{"formula": "SiGe3O8", "sg": "Immm", "case": "-3% biaxial strain in the (001) plane", "xc": "MACE-MPA-0 (machine-learned potential)", "strain energy Es [meV per atom]": 36.89, "average in-plane normal stress (+ tensile, − compressive) [GPa]": -22.66}
{"formula": "Cd1 O2 Pb1", "sg": "No. 99", "case": "under 3 GPa pressure", "xc": "DFT (PBE)", "theoretical bandgap [eV]": 1.3}
{"formula": "Al2O3 (aluminium oxide)", "sg": "No. 160", "xc": "SevenNet-l3i5 (machine-learned potential)", "average volume per atom [Å³/atom]": 9, "measured": "Al2O3 (R-3c): volume = 8.47 Å³/atom (diffraction)"}
{"formula": "Co2 Fe2 Mn1 Ni1 Pd1 Pt1", "sg": "No. 160", "xc": "DFT (PBE)", "total density of states (TDOS) at EF [states/eV per atom]": 1.185, "degree of spin polarisation around EF [%]": -67.79, "maximum spin magnetic moment on a single atom [Bohr magnetons]": 3.359}
{"formula": "Cu1 La2 O6 V1", "sg": "No. 123", "xc": "MS2", "theoretical bandgap [eV]": 0.0}
{"formula": "Co3 Ga2 Mn3 N2", "sg": "No. 47", "case": "-1% equibiaxial strain in (100)", "xc": "DFT (PBEsol)", "magnetic moment [μB per atom]": 0.2}
{"formula": "Co3 Ni4 Sn4", "sg": "No. 156", "xc": "DFT (PBEsol)", "formation energy per atom [eV atom⁻¹]": -0.1}
{"formula": "Cd3 Mg1 S6 Zn2", "sg": "No. 156", "case": "-2% equibiaxial strain in (0001)", "xc": "PET-OMat-S+D3(BJ) (machine-learned potential)", "strain energy Es [meV per atom]": 6.076, "average in-plane normal stress (+ tensile, − compressive) [GPa]": -2.177}
{"formula": "Hf1 Nb1 O6 Sr2", "sg": "No. 123", "xc": "DFT (PBEsol)", "density of states within about 0.2 eV of the Fermi energy [states/eV per atom]": 0.225, "polycrystalline shear modulus in the Voigt-Reuss-Hill approximation [GPa]": 93.41, "aggregate Young's modulus Y (VRH) [GPa]": 239.3, "elastic constant C11 [GPa]": 384.2, "elastic constant C12 [GPa]": 80.69, "elastic constant C13 [GPa]": 86.07}
{"formula": "Mo1 S1 Se1", "sg": "No. 187", "case": "-2.25% (0001) biaxial strain, out-of-plane dimension fixed", "xc": "DFT-LDA", "directional harmonic mean hole mass ⟨1/mh*⟩⁻¹ [m₀]": 0.947, "strain energy Es [meV per atom]": 16.74, "average in-plane normal stress (+ tensile, − compressive) [GPa]": -6.720}
{"formula": "Fe3 O6 Te1", "sg": "No. 146", "xc": "DFT (PBEsol)", "magnetic moment [μB per atom]": 0.4}
{"formula": "wurtzite cadmium selenide", "sg": "No. 186", "xc": "PW91", "remark": "without LO-TO splitting", "ω_max(Γ) [cm^-1]": 175}
{"formula": "HfZrSnS6", "sg": "P3m1", "xc": "DFT (PBE)", "length of lattice vector a [Å]": 4.474, "length of lattice vector c [Å]": 11.33, "crystal density [g/cm3]": 4.910, "average nearest-neighbour interatomic distance [Å]": 2.638}
{"formula": "Al3 As1 Bi1 Sb1", "sg": "No. 156", "xc": "DFT-LDA", "formation energy per atom [eV atom⁻¹]": -0.2}
{"formula": "As3 Ga2 In2 P1", "sg": "No. 160", "xc": "DFT (PBE)", "average volume per atom [Å³/atom]": 26}
{"formula": "ordered In1.5Al0.5O3", "sg": "No. 146", "xc": "MACE-MPA-0 (machine-learned potential)", "remark": "without LO-TO splitting", "ω_max(Γ) [cm^-1]": 607}
{"formula": "As1 Nb3 P2", "sg": "No. 43", "xc": "optB88-vdW", "ΔE vs. C2 order [meV per atom]": 5.251}
{"formula": "quadruple perovskite calcium copper ruthenate", "xc": "DFT (PBEsol)", "magnetic moment [μB per atom]": 0.0}
{"formula": "ordered BeSe0.75S0.25", "sg": "No. 215", "case": "-2% equibiaxial strain in (111)", "xc": "PET-OMat-S (machine-learned potential)", "strain energy Es [meV per atom]": 8.272, "average in-plane normal stress (+ tensile, − compressive) [GPa]": -4.132}
{"formula": "ordered Ta0.5Nb0.5Co3", "sg": "No. 187", "case": "uniaxial [1-100] strain of +3.6%", "xc": "DFT (PBEsol)", "average transverse strain [%]": -0.953}
{"formula": "LaNbO4", "sg": "P-4m2", "xc": "HSE06 hybrid DFT", "theoretical direct band gap [eV]": 3.446, "measured": "LaNbO4 (C2/c): optical gap = 4.35 eV (from a fit that allows for excitons, at an unstated temperature, by diffuse reflectance, on a powder)"}
{"formula": "cuprite (dicopper oxide)", "case": "-1.2% equibiaxial strain in (111)", "xc": "optB88-vdW", "average volume per atom [Å³/atom]": 13, "measured": "unstrained Cu2O (Pn-3m): volume = 12.97 Å³/atom (diffraction)"}
{"formula": "ScPb2SbS6", "sg": "Fm-3m", "xc": "PET-OMAD-S (machine-learned potential)", "average volume per atom [Å³/atom]": 23}
{"formula": "B1 hafnium mononitride", "xc": "DFT (PBE)", "average volume per atom [Å³/atom]": 12, "measured": "volume = 11.53 Å³/atom (diffraction)"}
{"formula": "ordered TiSi0.75Ge0.25", "sg": "No. 10", "case": "+1.2% equibiaxial strain in (001)", "xc": "revPBE", "average volume per atom [Å³/atom]": 16}
{"formula": "ordered Si0.5Ge0.5", "sg": "No. 51", "xc": "Tersoff (force field)", "remark": "without LO-TO splitting", "ω_max(Γ) [cm^-1]": 511, "measured": "Si0.5Ge0.5 (diamond-type random alloy, Fd-3m): highest zone-centre phonon = 490 cm⁻¹ (film, 300 K, Raman scattering)"}
{"formula": "fluorite-type cobalt disilicide", "case": "+1% equibiaxial strain in (001)", "xc": "GFN1-xTB (tight binding)", "average volume per atom [Å³/atom]": 14, "measured": "unstrained CoSi2 (Fm-3m): volume = 12.87 Å³/atom (diffraction)"}
{"formula": "O6 Sr2 Ta1 Ti1", "sg": "No. 225", "xc": "DFT (PBE)", "remark": "doubtful: it includes the strain energy of another functional's geometry", "formation energy per atom [eV atom⁻¹]": -3.0}
{"formula": "ordered Sn0.125Si0.375Ge0.5", "sg": "No. 160", "case": "-1.5% equibiaxial strain in (0001)", "xc": "DFT (PBE)", "εzz (z normal to the (0001) plane) [%]": 0.664}
{"formula": "costibite cobalt antimony sulfide", "case": "under 7.5 GPa pressure", "xc": "PET-OMat-S (machine-learned potential)", "average volume per atom [Å³/atom]": 16, "measured": "CoSbS (Pmn21) at ambient pressure: volume = 17.15 Å³/atom (diffraction)"}
{"formula": "Mn2Fe2Nb2O9", "sg": "P-3c1", "xc": "PBE+U", "maximum spin magnetic moment on a single atom [Bohr magnetons]": 4.600}
{"formula": "ordered Cd0.5Zn0.5Cl2", "sg": "No. 82", "xc": "DFT (PBEsol)", "formation energy per atom [eV atom⁻¹]": -1.1}